At the r²SCAN level, Ta3Zr4 [P6/mmm] shows a shear modulus of elasticity of 26.5 GPa, a Young's modulus (Y) of 74.5 GPa, a transverse contraction ratio of 0.40, a theoretical density of 10.3 g/cm³, an incompressibility K of 129 GPa and a universal elastic anisotropy (A_U) of 0.68.
At the r²SCAN level, CeNiP [P63/mmc] shows a shear modulus of elasticity of 63.6 GPa, a Young's modulus (Y) of 159 GPa, a transverse contraction ratio of 0.25, a theoretical density of 7.08 g/cm³, an incompressibility K of 106 GPa and a universal elastic anisotropy (A_U) of 0.02.
According to r²SCAN+U, O3Ti2 [P-1] has a shear modulus of elasticity of 72.3 GPa, a Young's modulus (Y) of 191 GPa, a transverse contraction ratio of 0.32, a theoretical density of 4.40 g/cm³, an incompressibility K of 174 GPa and a universal elastic anisotropy (A_U) of 0.54. Experimentally, O3Ti2 (R-3c) has a shear modulus of 94.5 GPa and a bulk modulus of 206 GPa (powder, synchrotron X-ray diffraction in a diamond anvil cell). Experimentally, O3Ti2 (corundum, R-3c) has a density of 4486 kg/m³ (calculated density). Experimentally, O3Ti2 (α-Al2O3 type, R-3c) has a Poisson's ratio of 0.303 (300 K, Hill average of single-crystal constants, ultrasonic pulse).
At the r²SCAN+U level, NiIr2O6 [P321] shows a shear modulus of elasticity of 115 GPa, a Young's modulus (Y) of 297 GPa, a transverse contraction ratio of 0.29, a theoretical density of 9.86 g/cm³, an incompressibility K of 237 GPa and a universal elastic anisotropy (A_U) of 0.85.
At the r²SCAN level, AlNiTiZn [F-43m] shows a shear modulus of elasticity of 61.5 GPa, a Young's modulus (Y) of 162 GPa, a transverse contraction ratio of 0.32, a theoretical density of 6.14 g/cm³, an incompressibility K of 150 GPa and a universal elastic anisotropy (A_U) of 2.2.
According to r²SCAN, AsBePSn [I212121] has a shear modulus of elasticity of 50.6 GPa, a Young's modulus (Y) of 123 GPa, a transverse contraction ratio of 0.22, a theoretical density of 4.61 g/cm³, an incompressibility K of 73.3 GPa and a universal elastic anisotropy (A_U) of 0.35.
At the r²SCAN level, kiddcreekite (Cu6S8SnW) shows a shear modulus of elasticity of 25.3 GPa, a Young's modulus (Y) of 66.9 GPa, a transverse contraction ratio of 0.32, a theoretical density of 4.95 g/cm³, an incompressibility K of 63.5 GPa and a universal elastic anisotropy (A_U) of 0.51. When Cu6S8SnW (F-43m) is measured, the density is 4.88 g/cm³ (kiddcreekite, calculated from X-ray cell).
At the r²SCAN level, NaSiBO4 [P63] shows a shear modulus of elasticity of 74.6 GPa, a Young's modulus (Y) of 176 GPa, a transverse contraction ratio of 0.18, a theoretical density of 2.92 g/cm³, an incompressibility K of 92.3 GPa and a universal elastic anisotropy (A_U) of 0.04.
According to r²SCAN, AgPd2S3 [P-3m1] has a shear modulus of elasticity of 21.9 GPa, a Young's modulus (Y) of 59.2 GPa, a transverse contraction ratio of 0.35, a theoretical density of 6.26 g/cm³, an incompressibility K of 66.2 GPa and a universal elastic anisotropy (A_U) of 1.3.
According to r²SCAN+rVV10, Sr3Pd [Cmcm] has a shear modulus of elasticity of 10.6 GPa, a Young's modulus (Y) of 27.0 GPa, a transverse contraction ratio of 0.27, a theoretical density of 3.96 g/cm³, an incompressibility K of 19.0 GPa and a universal elastic anisotropy (A_U) of 0.50.
According to r²SCAN, La3Mg2Pd6 [Im-3m] has a shear modulus of elasticity of 28.9 GPa, a Young's modulus (Y) of 76.7 GPa, a transverse contraction ratio of 0.33, a theoretical density of 7.77 g/cm³, an incompressibility K of 73.3 GPa and a universal elastic anisotropy (A_U) of 1.4.
According to r²SCAN, Co2Fe2Ga2IrNi [P-4m2] has a shear modulus of elasticity of 87.3 GPa, a Young's modulus (Y) of 228 GPa, a transverse contraction ratio of 0.31, a theoretical density of 10.5 g/cm³, an incompressibility K of 197 GPa and a universal elastic anisotropy (A_U) of 1.8.
According to r²SCAN, As2BaCoRu [I-4m2] has a shear modulus of elasticity of 47.7 GPa, a Young's modulus (Y) of 121 GPa, a transverse contraction ratio of 0.27, a theoretical density of 7.24 g/cm³, an incompressibility K of 84.5 GPa and a universal elastic anisotropy (A_U) of 0.49.
At the r²SCAN level, Pd3TaTi4 [Pmmm] shows a shear modulus of elasticity of 47.6 GPa, a Young's modulus (Y) of 130 GPa, a transverse contraction ratio of 0.36, a theoretical density of 8.96 g/cm³, an incompressibility K of 158 GPa and a universal elastic anisotropy (A_U) of 1.3.
At the r²SCAN level, Al2LaY4 [R-3m] shows a shear modulus of elasticity of 27.7 GPa, a Young's modulus (Y) of 69.9 GPa, a transverse contraction ratio of 0.26, a theoretical density of 4.57 g/cm³, an incompressibility K of 48.8 GPa and a universal elastic anisotropy (A_U) of 1.7.
At the r²SCAN level, Ag2MgS4Si [I-4] shows a shear modulus of elasticity of 16.8 GPa, a Young's modulus (Y) of 46.4 GPa, a transverse contraction ratio of 0.38, a theoretical density of 3.80 g/cm³, an incompressibility K of 62.8 GPa and a universal elastic anisotropy (A_U) of 0.51.
At the r²SCAN+rVV10 level, I2Zr [Pmn21] shows a shear modulus of elasticity of 15.6 GPa, a Young's modulus (Y) of 39.2 GPa, a transverse contraction ratio of 0.26, a theoretical density of 5.94 g/cm³, an incompressibility K of 23.3 GPa and a universal elastic anisotropy (A_U) of 5.8.
At the r²SCAN level, KYHP3O10 [P-1] shows a shear modulus of elasticity of 28.5 GPa, a Young's modulus (Y) of 70.7 GPa, a transverse contraction ratio of 0.24, a theoretical density of 3.08 g/cm³, an incompressibility K of 41.7 GPa and a universal elastic anisotropy (A_U) of 0.90.
At the r²SCAN level, F4La2S [P42/mnm] shows a shear modulus of elasticity of 38.2 GPa, a Young's modulus (Y) of 102 GPa, a transverse contraction ratio of 0.33, a theoretical density of 5.73 g/cm³, an incompressibility K of 100 GPa and a universal elastic anisotropy (A_U) of 1.6.
According to r²SCAN, ScRu2Si [Fm-3m] has a shear modulus of elasticity of 77.7 GPa, a Young's modulus (Y) of 208 GPa, a transverse contraction ratio of 0.34, a theoretical density of 8.13 g/cm³, an incompressibility K of 212 GPa and a universal elastic anisotropy (A_U) of 0.33.
At the r²SCAN level, La2Ir3CuSi4 [P-4m2] shows a shear modulus of elasticity of 46.5 GPa, a Young's modulus (Y) of 127 GPa, a transverse contraction ratio of 0.37, a theoretical density of 9.70 g/cm³, an incompressibility K of 157 GPa and a universal elastic anisotropy (A_U) of 1.7.
According to r²SCAN, AsN2STi4 [P-6m2] has a shear modulus of elasticity of 129 GPa, a Young's modulus (Y) of 316 GPa, a transverse contraction ratio of 0.23, a theoretical density of 5.43 g/cm³, an incompressibility K of 192 GPa and a universal elastic anisotropy (A_U) of 0.09.
At the r²SCAN+U level, CrO8RbS2 [P-3] shows a shear modulus of elasticity of 27.6 GPa, a Young's modulus (Y) of 63.9 GPa, a transverse contraction ratio of 0.16, a theoretical density of 3.27 g/cm³, an incompressibility K of 28.8 GPa and a universal elastic anisotropy (A_U) of 1.1.
At the r²SCAN level, Ag4Ca5Zn [P4/mmm] shows a shear modulus of elasticity of 15.2 GPa, a Young's modulus (Y) of 40.3 GPa, a transverse contraction ratio of 0.33, a theoretical density of 4.65 g/cm³, an incompressibility K of 39.6 GPa and a universal elastic anisotropy (A_U) of 0.33.